compound, symmetry, system, method, remark, theoretical band gap [eV], expt.
CaB2O4, P21/c, -, DFT-HSE06, -, 8.5, -
hexagonal LiZnSb, P63mc, -, DFT-HSE06, -, 0.9, -
Li2IrO3 (lithium iridium oxide), P-1, -, DFT-r2SCAN, -, 0.2, Li2IrO3 (C2/m): band gap = 0.34 eV (optical conductivity onset)
K2CuTaS4 (potassium copper tantalum sulfide), Fddd, -, DFT-HSE06, -, 3.4, -
CoZr6Cl15, Im-3m, start: r²SCAN, GW (G₀W₀@r²SCAN), -, 2.4, -
PbZrO4 (lead zirconium oxide), I41/a, -, DFT-HSE06, -, 3.0, -
La2Bi2Ti3O12, I4/mmm, -, DFT-r2SCAN, -, 2.6, -
SrSCl, Immm, -, DFT-r2SCAN, -, 2.4, -
Cd3V2O8, Pmc21, -, DFT-r2SCAN, -, 3.2, -
ordered AgGa0.5Al0.5O2, P2/c, -, DFT-HSE06, -, 2.5, -
Ti8ON3, C2/m, -, DFT-r2SCAN, -, 0.0, -
Sc4N (scandium nitride), C2/c, -, DFT-r2SCAN, -, 0.0, -
CuPt15Se16 (copper platinum selenide), Fmmm, -, DFT-HSE06, -, 0.7, -
Pr7Ni3 intermetallic, P63mc, -, BEEF-vdW, 4f levels left out, 0.0, -
ordered Mg0.9375Zn0.0625, P-6m2, -, DFT-r2SCAN, -, 0.0, -
Ti11OsB24 (titanium osmium boride), R-3m, -, DFT-r2SCAN, -, 0.0, -
Ba2HgO2Cl2, C2/m, -, DFT-HSE06, -, 5.1, -
GaAsSe, Pbam, -, DFT-HSE06, -, 1.9, -
Cu2CdSiSe3S, Pmn21, -, DFT-r2SCAN, -, 1.0, -
Hg7Cd16OsSe16S8, P1, -, DFT-r2SCAN, -, 0.0, -
Y3Cu3Sb4, I-43d, -, DFT-HSE06, -, 0.6, -
NdB3O6, C2/c, -, DFT-HSE06, 4f levels left out, 7.4, -
LaGd7Ga8O24, Cm, -, DFT-HSE06, -, 5.6, -
WS2 (tungsten sulfide), R3m, -, HSE06+D3, -, 1.3, optical gap = 2.07 eV (3R)
TbAl3(BO3)4, R32, -, DFT-r2SCAN, 4f levels left out, 6.2, -
Ag2Cd3Cl8 (silver cadmium chloride), C2/m, -, DFT-HSE06, -, 3.9, -
MoSI, F-43m, -, DFT-HSE06, -, 1.8, -
Ag2ZnGeS4, I-42m, -, DFT-HSE06, -, 1.8, band gap = 2.5 eV (tetragonal)
Mg3Hg12RuS16 (magnesium mercury ruthenium sulfide), I-43m, -, r²SCANh, -, 0.6, -
ordered Hf0.875Zr0.125O2, P1, -, DFT-HSE06, -, 5.9, -
Pr2Co2Al intermetallic, Immm, spin polarization neglected, DFT-r2SCAN, 4f levels left out, 0.0, -
pyrochlore Nd2Zr2O7, -, -, DFT-HSE06, 4f levels left out, 5.1, -